First-principles data

[PET-MAD-S 1.6 (machine-learned potential)] L10 PdAu: V/N = 16.3 Å3/atom
[MACE-MPA-0 (machine-learned potential)] CdZnC4N4S4 (I-4, no. 82), neutral N antisite on the S site, 28-atom simulation cell, with respect to the elemental phases (remark: doubtful: it relaxed to a cell whose proportions differ from the given one's by over 8%): formation energy = 1.33 eV
[MEAM (force field)] hcp Ir (P63/mmc, no. 194): V/N = 14.2 Å3/atom; vs measured: Ir (Fm-3m): volume 14.15 Å³/atom (diffraction)
[DFT (LDA)] BaIn4Si3 (P4/mmm, no. 123): near-Fermi-level density of states (DOS, window half-width ≈ 0.4 eV) = 0.478 states/eV per atom